First-principles data

TlLaSe2 (Amm2); HSEsol; calculated minimum direct band gap 1.03 eV; D_calc 7.93 g/cm³; energy relative to competing phases 74 meV/atom
ThCl4 (I41/amd); hybrid DFT (HSE06); calculated E_gap 5.34 eV
Th(PO4)Br (P21/c); r²SCAN+rVV10; D_calc 6.03 g/cm³; cohesive energy (E_coh) 6.28 eV/atom
U3Co9Ge2B4 (P6/mmm); DFT (r2SCAN); D_calc 11.18 g/cm³; energy relative to competing phases 31 meV/atom; cohesive energy (E_coh) 5.40 eV/atom; density of states at the Fermi level 0.36 per eV per atom
La2EuO2F4 (P-3m1); r²SCAN+U, with Eu²⁺ and U = 5 eV; position of the lowest unoccupied 4f level (r2SCAN+U) 12.8 eV; energy position of the topmost occupied 4f state from r²SCAN+U 2.1 eV
HfZr2Al (P4/mmm); DFT (r2SCAN); average volume per atom 20.7 Å³ per atom
SrI2 (Pnnm); hybrid DFT (HSE06); calculated E_gap 4.83 eV
CaMoO3 (Imma); DFT (r2SCAN); ΔE_f -2.59 eV/atom [experimental value: CaMoO3 (Pnma): formation enthalpy -296 kcal/mol (298 K)]
CaGe2O5 (P-1); DFT (r2SCAN); high-frequency dielectric constant ε_∞ (r2SCAN) 3.54
Pt3Te2Se4 (C2/m), pH: 1; a Pourbaix diagram (r²SCAN, with tabulated energies of ions and oxides); Pourbaix decomposition energy at pH 1 and 0.8 V 0.37 eV/atom; fraction of non-O, non-H atoms dissolved or released as gas at pH 1 and 0.8 V 67 %; volume of oxygen-bearing solid decomposition products relative to the original volume at 0.8 V and pH 1 0.0
CrWO3F3 (P1); r²SCAN+U; compression modulus 33 GPa
scheelite-type HfSiO4 (I41/a); hybrid DFT (HSE06); average volume per atom 9.7 Å³ per atom [experimental value: HfSiO4 (I41/amd): volume 10.73 Å³/atom (diffraction)]